Simulation summary

formula; space group; system; lab value; method; remark; static dielectric constant
CCuNSe; P6₃mc, hexagonal; on the lattice of CuCNS; -; r2SCAN; -; 6.1
Bi₂CaO₆Zr; R3̄, rhombohedral; -; -; PBEsol; -; 40.6
Br₆Rb₃Y; R3̄, rhombohedral; -; -; r2SCAN; -; 5.7
O₆PtSeSr; P312, trigonal; -; -; PBEsol; -; 9.9
BeS₄Se₂Zn₅; P3m1, trigonal; -; -; r2SCAN; -; 8.6
Be₃HgS₂Se₂; Pmm2, orthorhombic; +1.6% biaxial strain in the (001) plane, other dimensions held; -; PBEsol; -; 13.3
6H-SZn; P6₃mc, hexagonal; at 4.5 GPa; SZn (F-43m) at ambient pressure: static permittivity 8.32 (experimental value quoted from earlier work); PBEsol; -; 8.4
orthorhombic MgN₂Si; Pna2₁, orthorhombic; +1.6% biaxial strain in the (001) plane, other dimensions held; unstrained MgN2Si (Pna21): static permittivity 9.5 (powder); PBEsol; -; 9.3
Mg4Sn3GeP8; P1; -; -; PBEsol; -; 11.9
YNbO4; F-43m; -; -; PBEsol; -; 4.1
AsKO₅Zr; C2/c, monoclinic; -; -; r2SCAN; -; 17.4
O₃PbTi; P2₁/m, monoclinic; -; O3PbTi (phase not stated): static permittivity 200 (approximate, ceramic with O3PbTi main phase); PBEsol; -; 24.8
BaCl₆LaNa; P3, trigonal; -; -; PBEsol; -; 9.5
MgTe; F-43m; +2% uniaxial strain along [001]; unstrained MgTe (β, wurtzite, P63mc): static permittivity 6.1; PBEsol; -; 7.9
Al₂O₆TiZn; R3, rhombohedral; -; -; PBEsol; -; 17.0
As₂LuO₈Sc; I4̄m2, tetragonal; +3% shear strain between [001] and [100]; -; PBEsol; -; 12.2
Ca4MgTe5; Immm; -1% biaxial strain in the (001) plane; -; PBEsol; -; 16.3
ordered ZnTe₀.₅Se₀.₅; Cm, monoclinic; +0.8% biaxial strain in the (001) plane; -; PBEsol; doubtful; 9.7
Sr2ZnO2ClBr; I4mm; -; -; PBEsol; -; 11.8
Ca5Au2O8; I4/mmm; -; -; PBEsol; doubtful; 15.6
Br₄KPdRb; Pmmm, orthorhombic; +2.25% shear strain between [001] and [100]; -; PBEsol; doubtful; 5.6
CdMgPbSe₄Zn; I4̄, tetragonal; -1% uniaxial strain along [110]; -; r2SCAN; -; 10.4
ordered K₀.₂Na₀.₈I; R3̄m, rhombohedral; -; -; PBEsol; -; 7.0
MgHgS2; Cm; -; -; PBEsol; -; 17.7
ordered CaTe₀.₂₅Se₀.₇₅; R3̄m, rhombohedral; on the lattice of Sr4TeSe3; -; r2SCAN; -; 18.7
NaYOsH6; F-43m; at 8 GPa; -; PBEsol; -; 10.5
FLaO₃Te; P1̄, triclinic; -; -; r2SCAN; -; 8.9
ordered MgS₀.₂₅Te₀.₇₅; Cm, monoclinic; +2% biaxial strain in the (001) plane; -; r2SCAN; -; 7.5
MgLi2SiTe4; I-42m; +2% uniaxial strain along [100], other dimensions held; -; r2SCAN; -; 7.8
Al₂BiP; I4̄2d, tetragonal; -; -; PBEsol; doubtful; 15.0
Na2SrPbCl6; R3; -; -; r2SCAN; -; 7.9
pyrite-type O₂Zn; -; +0.5% biaxial strain in the (110) plane; -; r2SCAN+D4; -; 9.8